Q: What does PET-OMAD-S (machine-learned potential) give for Si$_3$Se$_4$ (No. 12)?
A: The atomic volume is 20.1 Å³ per atom.

Q: What does DFT (r2SCAN) give for α-B2O3 (P3121) (+3% uniaxial strain along [0001], other dimensions held) (remark: doubtful)?
A: The hole effective mass m$_h$* harmonically averaged over directions is 3.627 m_0.

Task: estimate the rSCAN result for MgPtNiIn (No. 216) (under uniaxial strain of +2% in the [111] direction).
Answer: density of electronic states g(E) within roughly 0.2 eV on either side of the Fermi level 0.496 states/eV per atom and average band velocity magnitude at E$_F$ 6.923 10⁵ m/s

Q: What does DFT (r2SCAN) give for TiMnTe$_8$ (No. 89)?
A: The total magnetic moment per atom is 0.36 μB/atom.

Q: What does DFT (PBEsol) give for ZnHgSSe (P3m1) (remark: doubtful: the gap is so narrow that the bands may be inverted)?
A: The m$_e$* is 0.03 m_0.

Q: What does TM give for Y2FeC2 (C2/m) (spins ferromagnetic)?
A: The total magnetic moment per atom is 0.15 μB/atom.

Q: What does DD-RSH-CAM give for Ca$_3$Ga$_3$Si$_2$SbO$_{14}$ (No. 150) ((0001) biaxial strain, ε$_∥$ = +3%, ε$_⊥$ = 0)?
A: The calculated minimum direct band gap is 7.165 eV.

Task: estimate the DFT (r2SCAN) result for Hf$_4$IrZn$_3$ (No. 47).
Answer: atomic volume 17.6 Å³ per atom

Q: What does DFT (r2SCAN) give for VBO$_3$ (vanadium borate) (No. 148) (remark: not the ground state; doubtful)?
A: The hole effective mass m$_h$* harmonically averaged over directions is 3.776 m_0.

Task: estimate the DFT (r2SCAN) result for La$_2$Pd$_4$Ga$_3$Si (No. 115).
Answer: a 4.408 Å, cell parameter along the c axis 9.939 Å, density ρ 8.089 g/cc and mean distance to the closest neighbouring atom 2.673 Å

Task: estimate the DFT (r2SCAN) result for SnSb2O6 (C2/c) (-1.6% biaxial strain in the (001) plane).
Answer: a 16.92 Å, lattice parameter b 4.774 Å, cell parameter along the c axis 5.579 Å, density ρ 6.754 g/cc, mean distance to the closest neighbouring atom 1.967 Å and shortest O–neighbor distance in the first coordination shell 1.895 Å

Q: What does DFT (PBEsol) give for orthorhombic iron tetraboride ((001) biaxial strain, ε$_∥$ = +3%, ε$_⊥$ = 0)?
A: The calculated band gap is 0.00 eV.
Measurements on unstrained FeB4 (Pnnm) find a band gap of 0 eV (a metal, no gap).

Q: What does GW (G0W0 from PBEsol) give for HfGeO$_4$ (hafnium germanate) (No. 8)?
A: The calculated band gap is 4.90 eV.

Task: estimate the r2SCAN+D3(BJ) result for NaIrS$_2$ (No. 164).
Answer: lowest zone-center optical phonon frequency (negative if imaginary) 133.7 cm⁻¹, direction-averaged optical dielectric constant 8.534 and mean long-wavelength refractive index 2.921

Q: What does SevenNet-l3i5 (machine-learned potential) give for Mg$_2$HgZn$_2$Se$_5$ (No. 160)?
A: The compression modulus is 47 GPa.

Q: What does DFT (r2SCAN) give for TaTi$_2$Cr$_4$Mo (No. 47)?
A: The heat of formation is 0.26 eV/atom.